Simulation summary

Compound & Symmetry & Case & Theory & Remark & Result & expt. \\
\hline
Ag2AlGaAs2I2 & No. 5 & (100) facet, 15.3 Å film & DFT-PBEsol & - & γ_surf 0.46 J/m2 & - \\
PtNiSi & I-4m2 & - & DFT-PBE & - & bulk modulus B_0 188 GPa & - \\
Mo3S4Te2 & Cm & sheet, 2 layers & DFT-PBE & doubtful & E_vac − E_CBM 3.38 eV & - \\
GaAlNAs & No. 156 & - & DFT-PBE & doubtful & density of electronic states g(E) within roughly 0.4 eV on either side of the Fermi level 0.091 states/eV per atom & - \\
ZB gallium arsenide & - & (110) facet, 4.0 Å film & vdW-DF-C09 & - & VBM depth below vacuum 5.15 eV & ionisation energy 5.47 eV ((110) face) \\
zinc-blende gallium phosphide & - & neutral gallium vacancy, 32-atom cell & PBE+D3(BJ) & doubtful: the moment doesn't fit the electron count, so bands are partly filled on this k-mesh & calculated largest energy gap near the Fermi level 1.299 eV; calculated ε(lowest unoccupied) − ε(highest occupied) 0.000 eV & GaP (F-43m): band gap 2.24 eV (p-type) \\
GaSb & P4/mmm & (110) surface, 11.6 Å film & DFT-PBEsol & - & density of electronic states g(E) within roughly 0.2 eV on either side of the Fermi level 0.455 states/eV per atom & - \\
NbMoSi3C5 & No. 8 & - & DFT-r2SCAN & - & average nearest-neighbor distance around Nb (CN = 4) 2.085 Å; average nearest-neighbor distance around Mo (CN = 4) 2.079 Å & - \\
RuAl (ruthenium aluminide) & - & (110) slab, about 11 Å thick, with Si for the outermost Al & DFT-PBEsol & - & density of electronic states g(E) within roughly 0.2 eV on either side of the Fermi level 0.762 states/eV per atom & - \\
SnGeSSe & No. 26 & (110) facet, 8.8 Å film & DFT-PBEsol & - & γ_surf 0.32 J/m2 & - \\
MgCd2Te3 & No. 44 & (010) facet, 6.9 Å film & PET-OMAD-S (machine-learned potential) & - & γ_surf 0.28 J/m2 & - \\
D023 zirconium trialuminide & No. 139 & neutral aluminum vacancy (site 1 of 3), 40-atom cell & DFT-r2SCAN & - & mean radial shift ⟨Δr⟩ of the defect's first neighbours (negative if inward) -0.021 Å; greatest distance moved by any host atom 0.064 Å & - \\
ZrGeTe4 & No. 36 & (110) facet, 3.8 Å film & DFT-r2SCAN & doubtful: it includes the strain energy of another functional's geometry & γ_surf 0.35 J/m2 & - \\
HgTe (mercury telluride) & - & (110) slab, about 12 Å thick, with Se for the outermost Te & DFT-PBEsol & - & calculated minimum direct band gap 0.212 eV & - \\
Ti2FeNi3O8 & No. 12 & - & DFT-PBEsol & - & average volume per atom 10.2 Å3/atom & - \\
NbVO5 & Pmn21 & (100) surface, 7.4 Å film & LAK & doubtful: it includes the strain energy of another functional's geometry & γ_surf 0.57 J/m2 & - \\
BiSbSeTe2 & P21/m & - & r2SCAN+rVV10 & - & hole conductivity effective mass (directional harmonic mean) 0.137 m_e & - \\
HfZrSi2O8 & No. 82 & chlorine substitutional on oxygen (site 1 of 2), 1 in 16 & PW91 & - & calculated largest energy gap near the Fermi level 3.840 eV; calculated ε(lowest unoccupied) − ε(highest occupied) 0.067 eV & - \\
GeSi3C3Sn & No. 156 & gallium substitutional on silicon (next to 1 C), 1 in 12 & DFT-PBE & doubtful & substitution energy -0.09 eV & - \\
Ga2NAs & No. 156 & (11-20) facet, 7.1 Å film & PW91 & - & E_vac − E_CBM 4.25 eV & - \\
LaNiSi & No. 109 & neutral nickel vacancy, 30-atom cell, from the pure elements & DFT-PBE & - & defect formation enthalpy ΔH_f 1.42 eV & - \\
MoAlB MAB phase & Cmcm & (001) surface, 9.3 Å film & DFT-PBEsol & - & mean nearest-neighbour (NN) spacing 2.141 Å; height difference between the highest and lowest nuclei in the film 7.979 Å; shortest interatomic distance 1.749 Å & - \\
zincblende magnesium telluride & - & (110) facet, 20.7 Å film & DFT (LDA) & doubtful: it includes the strain energy of another functional's geometry & γ_surf 0.42 J/m2 & - \\
B20 RuGe & No. 198 & (001) facet, 12.0 Å film & DFT (LDA) & - & γ_surf 2.01 J/m2 & - \\